Calculated properties

alpha-trigermanium tetranitride, under uniaxial strain of +2.4% in the [0001] direction / SevenNet-0 (machine-learned potential) / mean atomic volume 12.9 Å³/atom
indium monoantimonide-I / PET-MAD-S 1.6 (machine-learned potential) / mean atomic volume 35.0 Å³/atom; vs measured: volume = 33.85 Å³/atom (diffraction)
MgCd2Te3 (I-4m2) / DFT (LDA) / mean atomic volume 32.5 Å³/atom
TiTaRuCu (P4mm) / DFT (LDA) / mean atomic volume 14.1 Å³/atom
Ga3PSb2 (Imm2), -1.2% isotropic strain within the (010) plane / DFT-PBEsol / mean atomic volume 25.0 Å³/atom
rock-salt molybdenum monocarbide, pressurized to 10 GPa / DFT-PBEsol / mean atomic volume 9.9 Å³/atom
ordered HgS0.5Te0.5 (Pmmn) / DFT (LDA) / mean atomic volume 23.1 Å³/atom
ordered InP0.5As0.5 (P-4m2), -3% isotropic strain within the (001) plane / PET-OMAD-S (machine-learned potential) / mean atomic volume 26.0 Å³/atom
TiWN (P3m1) / rVV10 / mean atomic volume 12.5 Å³/atom
LiIn3 (P63/mmc) / revPBE / mean atomic volume 25.3 Å³/atom
HfSnO4 (Cmmm) / PET-OMat-S (machine-learned potential) / mean atomic volume 12.7 Å³/atom
14H-carborundum (P3m1), under uniaxial strain of +1.6% in the [1-100] direction / PET-OMat-S (machine-learned potential) / mean atomic volume 10.6 Å³/atom; vs measured: unstrained SiC (P3m1): volume = 10.35 Å³/atom (diffraction)